Simulation summary

Within HSE06, FeLiSe₂ (No. 166) is found to have a highest spin magnetic moment among all atomic sites of 3.913 μB.
Co₈TiY₃ (No. 160) was studied in LDA, where its density of states within about 0.4 eV of the Fermi energy equals 1.441 states/eV per atom and its highest spin magnetic moment among all atomic sites equals 0.005 μB.
Within PBEsol, Cd3Zn4SSe6 (Cm) (+1.5% uniaxial strain along [010]) is found to have an average volume per atom of 24.4 Å3/atom.
Within SCAN+rVV10, Au₂Ag₅ (No. 12) (+1% (100) biaxial strain) is found to have a density of states within about 0.2 eV of the Fermi energy of 0.262 states/eV per atom.
Fe₂Hf (No. 227) (parallel spins) was studied in WC, where its density of states within about 0.2 eV of the Fermi energy equals 0.737 states/eV per atom, its degree of spin polarisation around E_F equals -0.64 % and its highest spin magnetic moment among all atomic sites equals 1.796 μB.
CuNi₃O (No. 221) was studied in r2SCAN, where its E_form equals -0.18 eV per atom.
MnCu₄Te₃Se (No. 8) was studied in r2SCAN, where its density of states within about 0.2 eV of the Fermi energy equals 0.409 states/eV per atom, its degree of spin polarisation around E_F equals 32.77 % and its highest spin magnetic moment among all atomic sites equals 3.867 μB.
Within r2SCAN-L, D019 Fe₃Ge (+2.4% [0001] uniaxial strain) is found to have a density of states within about 0.2 eV of the Fermi energy of 0.518 states/eV per atom, a degree of spin polarisation around E_F of -22.00 % and a highest spin magnetic moment among all atomic sites of 2.276 μB. As measured, unstrained Fe3Ge (hexagonal kagome, Mn3Sn type, P63/mmc) has an ordered moment of 2 μB (for Fe).
Na2ZnSnSe4 (I-42m) (at 4 GPa) was studied in HSE06, where its length of lattice vector a equals 7.373 Å, its c-axis lattice parameter equals 6.429 Å, its mass per unit volume equals 5.188 g/cc, its average nearest-neighbor distance ⟨d_NN⟩ equals 2.647 Å, its shortest bond length from Sn to its first coordination sphere equals 2.517 Å and its maximum distance from Sn to its first-shell neighbors equals 2.517 Å.
CdAg₂GeS₃Te (No. 8) was studied in PBEsol, where its average volume per atom equals 24.1 Å3/atom.
Within PET-OMat-S (machine-learned potential), GeSi5 (R32) is found to have an isotropic shear modulus μ (Hill approximation) of 57.80 GPa, a Hill Young's modulus E_H of 139.4 GPa, an elastic stiffness constant C11 of 161.0 GPa, an elastic stiffness constant C12 of 44.29 GPa, an elastic stiffness constant C13 of 29.40 GPa and an elastic stiffness constant C33 of 183.9 GPa.
Within PBEsol, Sr4TaNbN2O6 (Amm2) (remark: doubtful) is found to have a conduction-band effective mass of 0.29 m_e.
Within PBEsol, BiTiZr₂ (No. 63) (-2.25% uniaxial deformation along [001], cell otherwise fixed) is found to have an average nearest-neighbor distance ⟨d_NN⟩ of 2.864 Å, a shortest bond length from Zr to its first coordination sphere of 2.928 Å and a maximum distance from Zr to its first-shell neighbors of 3.399 Å.
Cu5SnSi (P4/mmm) (-1% uniaxial strain along [110]) was studied in MS1, where its density of states within about 0.2 eV of the Fermi energy equals 0.281 states/eV per atom.
Within PBEsol+DMFT, MnB2SiO6 (R-3) is found to have a maximum long-time d-shell magnetic moment in the paramagnetic phase of 4.882 μB and a largest instantaneous d-shell moment m_inst of 4.894 μB.
Within vdW-DF2, Mg2N2S (C2/m) is found to have a density of states within about 0.4 eV of the Fermi energy of 0.377 states/eV per atom.